Computed values

crystal & space group & case & functional & remark & IP [eV] & lab value \\
\hline
Ga2Al3As5 (100) surface & I-4m2 & 4.1 Å thin film & rSCAN & - & 5.79 & - \\
WMoO6 & Pm & ultrathin sheet, number of layers: 2 & DFT-LDA & doubtful & 9.07 & - \\
NaYbS2 (11-20) surface & R-3m & 5.8 Å thin film & DFT (r2SCAN) & 4f levels left out & 4.80 & - \\
Zn3SSe2 (10-10) surface & P63mc & 10.3 Å thin film & RPBE+U & - & 5.81 & - \\
wurtzite zinc sulfide (10-10) surface & - & 16.2 Å thin film & DFT (PBE) & - & 5.87 & ZnS (phase not stated): ionisation energy 7.5 eV \\
sphalerite-type cadmium selenide (110) surface & - & 10.8 Å thin film & DFT (PBEsol) & - & 5.67 & CdSe (wurtzite, P63mc): ionisation energy 6.62 eV ((110) face, photothreshold) \\
zirconia & - & film, in (100) orientation,, approximately 8 Å thick, with S on the outermost O sites & MS2 & - & 6.81 & - \\
Mo2S3Se & P21/m & ultrathin sheet, number of layers: 2 & r2SCAN+D3(BJ) & - & 5.21 & - \\
silver aluminum telluride (110) surface & I-42d & 11.0 Å thin film & PBEsol+D3(BJ) & - & 5.24 & - \\
AlSb & F-43m & (110) surface, 17.4 Å film & DFT (PBEsol) & - & 4.84 & ionisation energy 5.22 eV (single crystal, (110) face, 2e+17 carriers per cm³, 300 K, p-type, photoemission threshold) \\
InAlSbAs & P3m1 & (11-20) surface, 19.7 Å film & DFT (PBEsol) & - & 4.82 & - \\
β-silicon nitride (0001) surface & - & 7.3 Å thin film & DFT (r2SCAN) & - & 6.00 & - \\
α-germanium selenide & - & ultrathin sheet, number of layers: 2 & DFT-LDA & - & 4.80 & GeSe (orthorhombic (GeS-type, Pnma)): ionisation energy 5.47 eV (photoemission) \\
Mg2CdZnO4 (010) surface & Amm2 & 8.0 Å thin film & DFT (PBE) & - & 4.80 & - \\
GeBi2Te4 & R-3m & sheet, 1 layer & DFT-LDA & - & 5.36 & - \\
LaSi2TaO8 & I-4m2 & (100) surface, 3.4 Å film & DFT (PBE) & - & 6.67 & - \\